{"compound": "Mn-Ni-In compound MnNi₂In", "space_group": "Fm3̄m, no. 225", "method": "PBE", "calculated energy band gap [eV]": 0.00}
{"compound": "Pd₅Ge₂Si₃", "space_group": "C2/m, no. 12", "method": "LDA", "calculated energy band gap [eV]": 0.00}
{"compound": "SnGeTe4", "space_group": "P-3m1", "method": "LDA", "remark": "without LO-TO splitting", "highest Γ-point phonon frequency [cm^-1]": 156}
{"compound": "iron germanide FeGe₂", "space_group": "Fmmm, no. 69", "system": "pressurized to 10 GPa", "method": "PBE", "calculated energy band gap [eV]": 0.00, "experiment": "FeGe2 (I4/mcm) at ambient pressure: band gap 0 eV (metallic, no gap)"}
{"compound": "tungsten hafnium telluride WHfTe₄", "system": "sheet, at the lattice parameters of WMoTe₄", "method": "HSE06", "calculated energy band gap [eV]": 0.00}
{"compound": "α-Sn", "system": "(001) in-plane biaxial strain of -0.75%", "method": "LDA", "near-Fermi-level density of states (DOS, window half-width ≈ 0.2 eV) [states/eV per atom]": 0.052, "strain energy [meV/atom]": 0.752, "average in-plane stress (tensile positive) [GPa]": -0.507}
{"compound": "AlIn", "space_group": "P4/mmm", "system": "+1.5% uniaxial strain along [001]", "method": "PET-OMat-S (machine-learned potential)", "remark": "doubtful: it relaxed to a cell whose proportions differ from the given one's by over 8%; without LO-TO splitting", "highest Γ-point phonon frequency [cm^-1]": 168}
{"compound": "Li₂BiSbS₄", "space_group": "Pmma, no. 51", "system": "pressurized to 1 GPa", "method": "r²SCAN+rVV10", "volume [Å³/atom]": 20.3}
{"compound": "Au-In-Sn compound Au₂In₃Sn", "space_group": "R3m, no. 160", "method": "rSCAN", "remark": "doubtful: it includes the strain energy of another functional's geometry", "ΔEf [eV/atom]": -0.23}
{"compound": "Mg₂SiGeN₄", "space_group": "Pc, no. 7", "method": "PBEsol", "unit-cell parameter a [Å]": 5.088, "lattice constant b [Å]": 5.389, "lattice constant c [Å]": 8.279, "density [g cm⁻³]": 3.800, "mean nearest-neighbour distance [Å]": 1.844, "lattice parameter β (conventional cell) [deg]": 127.8}
{"compound": "Mn₃NiSi₂O₈", "space_group": "Imma, no. 74", "method": "r2SCAN", "magnetization M [Bohr magnetons per atom]": 0.21}
{"compound": "titanium silicide TiSi", "space_group": "Cmmm, no. 65", "system": "pressurized to 5 GPa", "method": "PBEsol", "lowest Γ-point phonon frequency excluding acoustic modes (imaginary reported as negative) [cm^-1]": 172.4}
{"compound": "Mg3Cd2O5", "space_group": "Immm", "system": "+3% biaxial strain in the (001) plane", "method": "PBE", "CBM effective mass [mₑ]": 0.24}
{"compound": "Cd₅S₄Te", "space_group": "I4/m, no. 87", "method": "SevenNet-l3i5 (machine-learned potential)", "ΔEf [eV/atom]": -0.44}
{"compound": "SnSi₂O₆", "space_group": "C2, no. 5", "system": "(100) in-plane biaxial strain of +2.4%", "method": "PBEsol", "volume [Å³/atom]": 14.6}
{"compound": "titanium ruthenium oxide TiRuO₄", "space_group": "Pmn2₁, no. 31", "method": "PBE", "remark": "doubtful: it includes the strain energy of another functional's geometry", "ΔEf [eV/atom]": -1.99}
{"compound": "sodium copper antimonide NaCu₄Sb₂", "space_group": "R3̄m, no. 166", "method": "PET-OMAD-S (machine-learned potential)", "ΔEf [eV/atom]": -0.08}
{"compound": "W3MoO12", "space_group": "P4", "method": "MACE-MPA-0 (machine-learned potential)", "volume [Å³/atom]": 14.4}
{"compound": "Ni-Cu compound Ni₂Cu₃", "space_group": "C2/m, no. 12", "system": "(001) in-plane biaxial strain of -1.5%", "method": "LDA", "remark": "doubtful: the average over energy may be far from the value at the Fermi level itself, and can even change the other way", "near-Fermi-level density of states (DOS, window half-width ≈ 0.2 eV) [states/eV per atom]": 0.743}
{"compound": "1T-HfSe₂", "space_group": "P3̄m1, no. 164", "method": "rev-vdW-DF2", "remark": "without LO-TO splitting", "highest Γ-point phonon frequency [cm^-1]": 212}
{"compound": "MgZn3O4", "space_group": "I-42m", "system": "+3% biaxial strain in the (100) plane", "method": "rigid-ion Morse (force field)", "volume [Å³/atom]": 11.8}
{"compound": "europium gold arsenide EuAuAs₂", "space_group": "Cmce, no. 64", "method": "PBE+U", "magnetization M [Bohr magnetons per atom]": 0.00}
{"compound": "alpha-SnO", "space_group": "P4/nmm", "system": "+3.6% biaxial strain in the (001) plane, other dimensions held", "method": "PBE+D3", "lowest Γ-point phonon frequency excluding acoustic modes (imaginary reported as negative) [cm^-1]": 96.47}
{"compound": "Ti-Nb-Ru-Al compound TiNbRu₄Al₂", "space_group": "R3̄m, no. 166", "method": "PBEsol", "near-Fermi-level density of states (DOS, window half-width ≈ 0.2 eV) [states/eV per atom]": 0.568}